Simulation summary

PBEsol run on calcium iridium germanide CaIr2Ge2 [I4/mmm, No. 139] (remark: without LO-TO splitting) finished: highest phonon wavenumber at q = 0 (without LO–TO splitting) = 285 cm-1
r2SCAN run on sodium lithium zirconium oxide Na2Li2ZrO4 [C2/m, No. 12] finished: ⟨dNN⟩ (Zr site, 6-fold coordination) = 2.124 Å
PBEsol+D4 run on Cs2KOI [P4/mmm, No. 123] (remark: doubtful: the cell and its end members may not have kept one structure) finished: alloy formation enthalpy from the Pm-3m parent compounds K3OI and Cs3OI = 10.72 meV atom⁻¹
M06-2X run on InGaAl2Sb2As2 [Cm, No. 8] finished: calculated Eg (direct) = 3.453 eV
r2SCAN+D4 run on AlPS4 [I-4, No. 82] finished: average electron effective mass = 0.79 m_0
r2SCAN run on vanadium bismuth oxide VBiO5 [C2/c, No. 15], +1.5% isotropic strain within the (001) plane finished: a = 7.357 Å, unit-cell parameter b = 9.050 Å, length of lattice vector c = 7.485 Å, density = 5.024 g/cm^3, average nearest-neighbor distance = 1.805 Å, minimum first-shell distance around Bi = 2.046 Å
r2SCAN run on zincblende AlP, under uniaxial strain of +3.6% in the [111] direction, other dimensions fixed finished: lowest optical phonon frequency at Γ (imaginary shown as negative) = 410.6 cm-1, average electronic part of the relative permittivity = 7.394, long-wavelength index of refraction (isotropic average) = 2.719, ne − no = 0.045; vs measured: unstrained AlP (F-43m): electronic permittivity 7.54; unstrained AlP (zincblende, F-43m): refractive index 3 (300 K)
r2SCAN run on chalcopyrite CuInTe2, under biaxial strain of -1.5% in the (110) plane, other dimensions fixed (remark: without LO-TO splitting) finished: highest phonon wavenumber at q = 0 (without LO–TO splitting) = 180 cm-1
HSE06 run on Ti6P [P-31m] finished: atomic volume = 17 Å³/atom
PBEsol run on Sn3SiGe4 [Cm, No. 8], uniaxial strain ε = -3% along [001] finished: calculated energy band gap = 0.0 eV
PET-OMat-S (machine-learned potential) run on Cs2AuAlH6 [Cm], on the lattice of Cs2AuGaH6 (remark: doubtful: it relaxed to a cell whose proportions differ from the given one's by over 8%; without LO-TO splitting) finished: highest phonon wavenumber at q = 0 (without LO–TO splitting) = 2023 cm-1
revTPSS run on lanthanum copper silicide LaCu3Si [P4mm, No. 99] (remark: doubtful: it includes the strain energy of another functional's geometry) finished: heat of formation = -0.3 eV atom⁻¹
r2SCAN run on AlGe2Sb [I-42d], -0.8% biaxial strain in the (001) plane finished: lowest optical phonon frequency at Γ (imaginary shown as negative) = 66.74 cm-1
HSE06 run on Mg-Zn compound MgZn5 [P-6m2, No. 187], same cell size and shape as MgAl5 finished: calculated energy band gap = 0.0 eV; vs measured: unstrained MgZn5 (phase not stated): band gap 0 eV (metallic, no gap)
HSE06 run on Cu2GeTe3 [Imm2], -2.25% uniaxial strain along [001] finished: mean density of states in a window of roughly ±0.2 eV centred on EF = 0.069 states/eV per atom
HSE06 run on LaCuSe2 [R-3m] finished: lowest optical phonon frequency at Γ (imaginary shown as negative) = 60.25 cm-1
r2SCAN run on calcium yttrium sulfide Ca2YS3 [P-3m1, No. 164] finished: c-axis resistivity–mean free path product = 127.2 10⁻¹⁶ Ω m²
LDA run on indium gold bismuth antimonide In4Au4BiSb3 [P-43m, No. 215] (remark: without LO-TO splitting) finished: highest phonon wavenumber at q = 0 (without LO–TO splitting) = 152 cm-1
PBEsol run on barium mercury sulfide BaHgS2 [R-3m, No. 166] finished: elastic modulus C13 = 25.27 GPa, elastic modulus C33 = 66.35 GPa, elastic modulus C44 = 0.87 GPa, ν (Hill average) = 0.448
r2SCAN run on copper silicide Cu2Si [P4/nmm, No. 129], same cell size and shape as Ni2Si finished: mean density of states in a window of roughly ±0.2 eV centred on EF = 0.265 states/eV per atom, direction-averaged ωp = 9.103 eV, in-plane Drude plasma frequency = 9.891 eV, ħω_p,c = 7.278 eV, directionally averaged resistivity–mean free path product = 6.877 10⁻¹⁶ Ω m², in-plane ρ0 × λ (⊥ c) = 5.879 10⁻¹⁶ Ω m²
r2SCAN-L run on barium iridium oxide Ba2IrO3 [Immm, No. 71] finished: mean density of states in a window of roughly ±0.2 eV centred on EF = 0.300 states/eV per atom
HSE06 run on titanium gold boride TiAuB [Cmcm, No. 63] finished: lowest optical phonon frequency at Γ (imaginary shown as negative) = 104.2 cm-1
r2SCAN+SOC run on Zn-Pt-Ag compound Zn2PtAg [P4/mmm, No. 123] finished: heat of formation = -0.3 eV atom⁻¹
PBEsol run on In2AlP2As [P3m1, No. 156] finished: elastic modulus C13 = 38.14 GPa, elastic modulus C33 = 129.3 GPa, elastic modulus C44 = 29.91 GPa, ν (Hill average) = 0.286, estimated Vickers hardness (empirical correlation) = 5.164 GPa, longitudinal sound speed in the polycrystalline material = 5.067 km s⁻¹
r2SCAN+D3(BJ)-ATM run on Ag3TaSSe3 [R3m, No. 160] finished: total (electronic + ionic) dielectric constant = 5
r2SCAN run on 2H beta-CuCNS (remark: without LO-TO splitting) finished: highest phonon wavenumber at q = 0 (without LO–TO splitting) = 2237 cm-1; vs measured: CuCNS (3-layer polytype, R3m): highest zone-centre phonon 2173 cm⁻¹ (powder, Raman)
HSE06 run on Na2HgSiS3Te [Cm, No. 8], same cell size and shape as Ag2HgSiS3Te finished: calculated energy band gap = 1.8 eV
SG4 run on calcium zinc selenide CaZnSe2 [R-3m, No. 166] finished: heat of formation = -1.1 eV atom⁻¹
PET-OMat-S (machine-learned potential) run on Ta-Pt compound TaPt2 [I4/mmm, No. 139] finished: atomic volume = 16 Å³/atom; vs measured: TaPt2 (Cmcm): volume 15.90 Å³/atom (diffraction)
r2SCAN+SOC run on Mg-Rh-Ag compound Mg4RhAg [P4/mmm, No. 123] finished: atomic volume = 18 Å³/atom
PBEsol run on Sn2Pb2SSe2Te [Pmm2] finished: Γ-point frequency of the computational cell's topmost phonon branch = 182.8 cm-1
LDA run on Mn5HgS2Te4 [P3m1, No. 156], same cell size and shape as Cd5HgS2Te4 finished: calculated energy band gap = 0.0 eV